Computed values

## RuBi2O6 in C2/m, +0.8% biaxial strain in the (100) plane
DFT-r2SCAN results
longest Bi–X distance (X = first-shell neighbor): 2.697 Å
strain along the (100) plane normal: -0.998 %

## PtAgF6 in R-3, +2% uniaxial strain along [1-100]
PET-MAD-S 1.6 (machine-learned potential) results
mean atomic volume: 13.8 Å^3/atom

## FeAu in R3̄m
DFT-PBEsol results
remark: doubtful
average vF: 3.764 10⁵ m/s

## wurtzite InN in P63mc
PBEsol+D3(BJ) results
mean atomic volume: 15.1 Å^3/atom
experiment: volume = 15.39 Å³/atom (diffraction)

## BaAs₂Cl₈ in C2/m
HSE06+D3 results
calculated E_gap: 3.95 eV

## MoAu2 in Immm
DFT-HSE06 results
calculated E_gap: 0.00 eV

## SnMo₂S₈ in P3̄m1
rev-vdW-DF2 results
mean density of states in a window of roughly ±0.4 eV centred on EF: 0.550 states/eV per atom

## Ce4Pt3GeIn2 in Amm2
DFT-r2SCAN results
mean atomic volume: 23.2 Å^3/atom

## TiTa2Mo in Fm-3m
WC results
mean density of states in a window of roughly ±0.2 eV centred on EF: 1.502 states/eV per atom
average vF: 4.424 10⁵ m/s

## Ga₃AlPAs₃ in P3m1
DFT-PBEsol results
reciprocal of the direction-averaged inverse hole effective mass: 0.161 m0

## MoB in I4₁/amd, at a pressure of 4 GPa
DFT (LDA) results
mean density of states in a window of roughly ±0.2 eV centred on EF: 0.314 states/eV per atom

## γ-Ni₂SiO₄, (001)-plane biaxial strain: +3%, cell clamped out of plane
DFT-PBEsol results
remark: doubtful
electron effective mass m*: 1.01 m0

## TiSiC2 in P63mc
SCAN results
E_form: -0.22 eV atom⁻¹

## Ni2Co3Ru5 in Amm2, Amm2 order with 40% unlike pairs
OFR2 results
remark: doubtful: the average over energy may be far from the value at the Fermi level itself, and can even change the other way
mean density of states in a window of roughly ±0.2 eV centred on EF: 1.246 states/eV per atom

## Lu₂FeAs₂ in Cmc2₁
DFT-PBE results
unit-cell edge length a: 4.147 Å
lattice constant b: 7.222 Å
cell parameter along the c axis: 13.08 Å

## C8H8N18O8 in P-1, -1% biaxial strain in the (001) plane
r2SCAN+D3(BJ) results
mean atomic volume: 10.0 Å^3/atom
experiment: unstrained C8H8N18O8 (P-1): volume = 10.31 Å³/atom (85 K, diffraction)